DFT results

compound & symmetry & case & theory & remark & result & measured \\
\hline
rock-salt RbCl & Fm-3m & on the r2SCAN+rVV10 structure & QSGW & - & calculated band gap 9.60 eV & band gap = 8.2 eV (NaCl type) \\
monoclinic bismuth iron molybdate & - & - & PBE+D3 & D3 may have made this false; of the electrons alone, at long wavelengths & refractive index 2.52; birefringence 0.177 & - \\
cubic SrTiO3 & Pm-3m & - & r2SCANh & the highest polar mode's & TO phonon at Γ 542 cm⁻¹ & - \\
CsCl-type cesium bromide & - & - & PBEsol, Reuss's bound at 300 K, on the crystal relaxed again in that & - & bulk modulus 12 GPa & bulk modulus = 16 GPa (cubic, 293 K, polycrystal average from single-crystal data) \\
orthorhombic gadolinium orthoferrite & - & - & revPBE+D3 & - & volume 11.5 Å³/atom & volume = 11.50 Å³/atom (diffraction) \\
trirutile nickel tantalate & - & - & r2SCAN+U, with HSE06's ε∞ & - & static dielectric constant 29.6 & static permittivity = 25 (ceramic, microwave frequency) \\
BaHgS2 & Pmc21 & - & HSE06+D3 & - & lattice constant a 4.158 Å; lattice constant b 14.212 Å; lattice constant c 7.258 Å & a = 4.217, b = 14.409, c = 7.335 Å (296 K, diffraction, on the paper's own axes) \\
LiSrAlF6 & P-31c & - & RPBE & - & isotropic shear modulus 27.3 GPa; isotropic Young's modulus 69.7 GPa; isotropic Poisson's ratio 0.275; elastic constant C11 86.9 GPa; elastic constant C12 30.5 GPa; elastic constant C13 35.6 GPa & Young's modulus = 109 GPa (trigonal, 300 K) \\